Computed values

DFT (r2SCAN) predicts that PrMgSi2 (I41/amd) (remark: 4f moments left out) has a net magnetization of 0.00 Bohr magnetons per atom. r2SCAN+rVV10 predicts that rock-salt titanium carbide has a net magnetization of 0.00 Bohr magnetons per atom. r2SCAN+rVV10 predicts that mercury(II) hexafluorosilicate (#148) has a net magnetization of 0.00 Bohr magnetons per atom. B3LYP gives Mg<sub>26</sub>CuSe<sub>27</sub> (#225) (remark: the magnetic order is undecided) a net magnetization of 0.02 Bohr magnetons per atom. DFT (r2SCAN) gives ReSbO6 (R-3) a net magnetization of 0.00 Bohr magnetons per atom. r2SCAN+U gives lead cobalt tungstate (#12) a net magnetization of 0.00 Bohr magnetons per atom. DFT (r2SCAN) gives Pt8AuSn7S8 (P1) a net magnetization of 0.00 Bohr magnetons per atom. r2SCAN+rVV10 predicts that TlBO<sub>3</sub> (#167) has a net magnetization of 0.00 Bohr magnetons per atom. DFT (r2SCAN) predicts that olivine InLiGeO<sub>4</sub> has a net magnetization of 0.00 Bohr magnetons per atom. DFT (r2SCAN) gives Y<sub>5</sub>Sb<sub>4</sub>Te (#71) a net magnetization of 0.00 Bohr magnetons per atom. DFT (r2SCAN) predicts that Rb3Ca2F7 (I4/mmm) has a net magnetization of 0.00 Bohr magnetons per atom. DFT (r2SCAN) gives YIrSn (Pnma) a net magnetization of 0.00 Bohr magnetons per atom. r2SCAN+rVV10 predicts that CaLa2Bi2 (I4/mmm) has a net magnetization of 0.00 Bohr magnetons per atom. r2SCAN+U+rVV10 gives In<sub>2</sub>Mn<sub>3</sub>Cl<sub>8</sub> (#12) a net magnetization of 0.00 Bohr magnetons per atom. DFT (r2SCAN) predicts that HfFeSi (Pnma) has a net magnetization of 0.67 Bohr magnetons per atom. DFT (PBEsol) gives CuNi<sub>4</sub>La (#65) a net magnetization of 0.00 Bohr magnetons per atom. DFT (r2SCAN) predicts that Hf<sub>2</sub>CuKSe<sub>5</sub> (#63) has a net magnetization of 0.00 Bohr magnetons per atom. DFT (r2SCAN) predicts that Ag<sub>2</sub>GeSe<sub>2</sub>S (#36) has a net magnetization of 0.00 Bohr magnetons per atom. r2SCAN+rVV10 predicts that Si<sub>2</sub>H<sub>2</sub>S<sub>3</sub> (#114) has a net magnetization of 0.00 Bohr magnetons per atom. DFT (r2SCAN) gives GeSi<sub>3</sub>O<sub>8</sub> (#154) a net magnetization of 0.00 Bohr magnetons per atom. DFT (r2SCAN) predicts that AlSr<sub>2</sub>O<sub>3</sub>Br (#14) has a net magnetization of 0.00 Bohr magnetons per atom. When Tb(OH)3 (P63/m) is measured, the net moment is 1.29 μB/atom (along c, by magnetisation measurements, on a single crystal). DFT (r2SCAN) gives hexagonal Tb(OH)3 (P63/m) (remark: 4f moments left out) a net magnetization of 0.00 Bohr magnetons per atom. DFT (r2SCAN) predicts that VTa<sub>7</sub>Ga<sub>8</sub>F<sub>48</sub> (#1) has a net magnetization of 0.00 Bohr magnetons per atom. DFT (r2SCAN) gives MAX-phase GaTa<sub>2</sub>C a net magnetization of 0.00 Bohr magnetons per atom. DFT (r2SCAN) predicts that Al<sub>12</sub>Mg<sub>16</sub>U (#217) (remark: the magnetic order is undecided) has a net magnetization of 0.10 Bohr magnetons per atom. r2SCAN+rVV10 gives BiSnZnAs (#9) a net magnetization of 0.00 Bohr magnetons per atom. r2SCAN+rVV10 gives SnCdK<sub>2</sub>O<sub>4</sub> (#5) a net magnetization of 0.00 Bohr magnetons per atom. r2SCAN+rVV10 gives Bi<sub>6</sub>Ga<sub>2</sub>Ca<sub>5</sub> (#55) a net magnetization of 0.00 Bohr magnetons per atom. DFT (r2SCAN) predicts that NbNiSr<sub>2</sub>O<sub>6</sub> (#87) (remark: the magnetic order is undecided) has a net magnetization of 0.10 Bohr magnetons per atom. As measured, FeTbSi (P4/nmm) has a saturation moment per atom of 1.37 μB (PbFCl type). r2SCAN+rVV10 gives FeTbSi (#129) (remark: 4f moments left out) a net magnetization of 0.00 Bohr magnetons per atom. DFT (r2SCAN) predicts that Zn<sub>3</sub>Zr (#194) has a net magnetization of 0.00 Bohr magnetons per atom. DFT (r2SCAN) predicts that AlMn<sub>5</sub> (#65) (remark: the magnetic order is undecided) has a net magnetization of 0.33 Bohr magnetons per atom.